DFT results

## MgMnO3 (#62)
DFT (PBE) results
mass density: 4.54 g/cm^3
formation energy ΔEcp relative to the most competing phases: 60 meV/atom
cohesive energy Ec: 5.03 eV atom⁻¹

## FeO (Pnma)
r2SCAN+rVV10 results
mass density: 6.35 g/cm^3
formation energy ΔEcp relative to the most competing phases: 179 meV/atom
cohesive energy Ec: 5.18 eV atom⁻¹
DOS at the Fermi level: 0.12 per eV per atom
experiment: FeO (Fm-3m): density 5.8 g/cm³ (293 K), cohesive energy 933 kJ/mol (internal energy at 298 K, from thermochemical data)

## Cr2TaNbO8 (Imm2)
DFT (PBEsol) results
formation enthalpy: -2.46 eV atom⁻¹

## SiB3O6 (P-6)
hybrid DFT (HSE06) results
calculated energy band gap: 7.26 eV

## FeOsO4 (P2/c)
r2SCAN+U results
formation enthalpy: -1.34 eV atom⁻¹

## LaY2Pd (#62)
DFT (PBE) results
formation enthalpy: -0.45 eV atom⁻¹

## NbMo3Re3 (#187)
r2SCAN+rVV10 results
formation enthalpy: 0.00 eV atom⁻¹

## 3R-NbSe2
r2SCAN+D4 results
formation enthalpy: -1.01 eV atom⁻¹

## TiV (Fd-3m)
DFT (PBE) results
formation enthalpy: 0.10 eV atom⁻¹

## V2O5 (#12)
r2SCAN+rVV10 results
volume: 13.0 Å3/atom
experiment: V2O5 (Pmmn): volume 12.91 Å³/atom (diffraction)

## RbPbO2 (R-3m)
DFT (r2SCAN) results
formation enthalpy: -1.19 eV atom⁻¹

## TiNbVAl (#216)
DFT (r2SCAN) results
largest site-resolved magnetic moment: 2.10 μ_B
saturation magnetic polarisation Js: 0.18 T
absolute DOS spin polarization at EF: 99 %

## Cs2BeSiO4 (#5)
r2SCAN+rVV10 results
volume: 17.8 Å3/atom

## Rh2IrPtAl4 (#123)
DFT (r2SCAN) results
mass density: 10.71 g/cm^3
formation energy ΔEcp relative to the most competing phases: 32 meV/atom
cohesive energy Ec: 5.85 eV atom⁻¹
DOS at the Fermi level: 0.21 per eV per atom

## NaMn2CuP2 (#129)
DFT (r2SCAN) results
formation enthalpy: -0.53 eV atom⁻¹

## LaAgOSe (#129)
r2SCAN+D4 results
volume: 19.8 Å3/atom

## Fr4InCrCl8 (#65)
r2SCAN+U results
volume: 36.0 Å3/atom

## RbKCl2 (#166)
r2SCAN+rVV10 results
formation enthalpy: -2.28 eV atom⁻¹

## Hf3InN (#63)
DFT (r2SCAN) results
total magnetic moment per atom: 0.00 μB per atom

## BeSiAsP (Cc)
DFT (r2SCAN) results
shear modulus G: 70 GPa
modulus of elasticity: 168 GPa

## AgSc2S3Cl (#156)
hybrid DFT (HSE06) results
calculated minimum vertical gap between the valence and conduction bands: 1.09 eV

## VSbO4 (I41md)
DFT (r2SCAN) results
largest site-resolved magnetic moment: 1.51 μ_B
saturation magnetic polarisation Js: 0.35 T
energy of the lowest non-ferromagnetic order relative to the ferromagnetic state: 2 meV per magnetic atom

## Cs5HoTe4 (I41/amd)
DFT (PBE) results
mass density: 3.63 g/cm^3
formation energy ΔEcp relative to the most competing phases: 184 meV/atom

## RhPdCd2H2 (P4/mmm)
DFT (r2SCAN) results
mass density: 9.67 g/cm^3
cohesive energy Ec: 2.92 eV atom⁻¹
DOS at the Fermi level: 0.30 per eV per atom